Calculated properties

Compound & Symmetry & System & Functional & Remark & Result & experimental value \\
\hline
AuYS2(11-20) & P3m1 & 11.0 Å thin film & r²SCAN & doubtful: the cells may differ in a second way, such as a distortion that only some of them made, so their differences needn't come from the stated change & surface energy per unit area 0.14 J m-2 & - \\
Hf5N5SO & Cm & - & SevenNet-l3i5 (machine-learned potential) & - & bulk modulus K 163 GPa & - \\
HfS3 & P21/m & sheet, 1 layer & PBE+D3(BJ) & - & theoretical smallest valence-to-conduction band gap at the same k-point 1.142 eV & HfS3 (monoclinic ZrSe3-type, P21/m): smallest direct gap 2.3 eV (nanostructure, UV-vis-NIR absorption) \\
zinc-blende mercury(II) selenide(110) & - & 17.4 Å thin film & PBEsol & - & surface energy per unit area 0.20 J m-2 & - \\
MgCdTe2 & P-4m2 & Te-site I, 1 of 16 replaced & PBEsol & - & substitution energy E_sub 0.86 eV & - \\
Li3Mo2AlO6 & C2/m & - & PET-OMat-S (machine-learned potential) & without LO-TO splitting & highest-frequency Γ mode without LO–TO splitting 614 cm⁻¹ & - \\
hexagonal α-dialuminum trisulfide & - & S-site P (site 2 of 3), 1 of 18 replaced & MACE-MPA-0 (machine-learned potential) & - & substitution energy E_sub 1.90 eV & - \\
MnFeP2Te6 & R3 & sheet, number of layers: 1 & r2SCAN+rVV10 & doubtful & electron work function 4.69 eV & - \\
1T-tantalum(IV) selenide & - & Se-site P, 25% P-doped, under -3% (0001) epitaxial strain & LDA & - & density of states within about 0.4 eV of the Fermi energy 0.430 states/eV per atom & - \\
BiAsSb6Se12 & Pm & - & PBE+D3(BJ) & - & enthalpy of mixing ΔH_mix from the R3m end members BiSb3Se6 and AsSb3Se6 -0.044 meV per atom & - \\
LaY3O6 & Cm & (010) surface, 5.5 Å film & PBEsol & - & electron affinity χ 1.45 eV & - \\
Pt2Ni6GeSi3 & Pm & neutral vacancy on the Si sublattice (site 2 of 3), 24-atom host supercell, chemical potentials taken from the elemental phases & MACE-MPA-0 (machine-learned potential) & - & defect formation energy 2.29 eV & - \\
YPtCd & I4mm & - & PBEsol & without LO-TO splitting & highest-frequency Γ mode without LO–TO splitting 206 cm⁻¹ & - \\
hexagonal close-packed elemental lithium & - & - & PET-MAD-S 1.6 (machine-learned potential) & - & volume per atom 21.1 Å³ per atom & volume 21.34 Å³/atom (78 K, diffraction) \\
YScGa4N6 & Cm & N-site C (site 3 of 4), 8.33% C substitution & PBE & - & lattice parameter along the a axis 5.879 Å; b-axis lattice constant 10.28 Å; length of lattice vector c 5.257 Å; mean dopant–neighbour distance over the 4 closest atoms 2.199 Å; volumetric strain based on volume per atom 0.936 % & - \\
Li2ZnSi3 & P3m1 & - & MACE-MPA-0 (machine-learned potential) & - & lowest zone-center optical phonon frequency (negative if imaginary) 124.2 cm⁻¹ & - \\